First-principles data

crystal; space group; system; experimental value; method; remark; result
ScV4Al8; I4/mmm; Ga substituting for Al (10-fold site), 1 in 16; -; PBEsol; doubtful: it relaxed to a cell whose proportions differ from the given one's by over 8%; substitution energy -0.1 eV
Sr₃Ga₂Al₂; No. 12; -; -; r2SCAN; -; "cell length a 12.11 Å; length of lattice vector b 4.440 Å; unit-cell edge length c 8.640 Å"
Ti₃Bi; No. 140; (100) surface plane, 10.7 Å film; -; r2SCAN+D3(BJ)+SOC; -; workfunction 4.0 eV
CaMg₄Ag₂; No. 136; neutral vacancy on the Ca sublattice, 28-atom cell; -; PBEsol; -; average DOS within approximately ±0.4 eV of the Fermi level 0.413 states/eV per atom
SrRhZn; -; (100) thin film, about 9 Å thick (on the ordered crystal's own axes), with Ru for the outermost Rh; -; r2SCAN; -; "average DOS within approximately ±0.2 eV of the Fermi level 0.476 states/eV per atom; spin polarization near the Fermi level 32.55 %; max. atomic spin moment m_s 0.908 Bohr magnetons"
K2CO3; P21/c; -; a = 5.64, b = 9.8, c = 6.88 Å (photographic X-ray diffraction, on the paper's own axes); r2SCAN; -; "cell length a 5.633 Å; length of lattice vector b 9.781 Å; unit-cell edge length c 6.849 Å"
In₅GaAl₂N₂P₆; No. 8; -; -; PBEsol; -; formation energy referenced to the R3m phases of Ga₃AlNP₃ and In₃AlNP₃ -22.71 meV atom⁻¹
rhombohedral dibismuth triselenide; -; substitutional vanadium impurity at the Bi site, 1 in 14; -; r2SCAN+rVV10; -; "cell length a 4.110 Å; unit-cell edge length c 29.21 Å; average distance from the impurity site to the 6 nearest atoms 2.650 Å; relative variation of the volume per atom -2.240 %"
BaAg₂Sn₂; No. 139; substitutional Ca impurity at the Ba site, 1 in 5; -; HSEsol; -; average DOS within approximately ±0.4 eV of the Fermi level 0.311 states/eV per atom
CdSiP2; I-42d; Fe substituting for Cd, 1 in 10; -; optB88-vdW; -; "M_tot per cell 4 Bohr magnetons; max. atomic spin moment m_s 3.072 Bohr magnetons"
CdZn₂STe₂; No. 8; -; -; HSE06; -; calculated E_gap 1.6 eV
Ge₃Si; No. 160; substitutional In impurity at the Ge site (site 1 of 6), 1 in 24; -; r2SCAN+rVV10; -; substitution energy 0.8 eV
yttrium dicarbide; No. 12; neutral vacancy on the C sublattice (next to 1 C), 24-atom cell, Y-rich; -; TM; doubtful: it includes the strain energy of another functional's geometry; defect formation enthalpy ΔH_f 0.4 eV
Ti₄Mn₂Rh₄Au₂Al₃Ga; No. 42; -; -; r2SCAN+rVV10; -; ΔH_f -0.7 eV/atom
SrLaCu₂Sb₂; No. 164; (112̄0) surface plane, 8.8 Å film; -; LDA; -; average DOS within approximately ±0.2 eV of the Fermi level 0.376 states/eV per atom
Y₅Rh₂Ag; No. 69; substitutional Cu impurity at the Ag site, 1 in 4; -; r2SCAN+SOC; -; average DOS within approximately ±0.4 eV of the Fermi level 0.846 states/eV per atom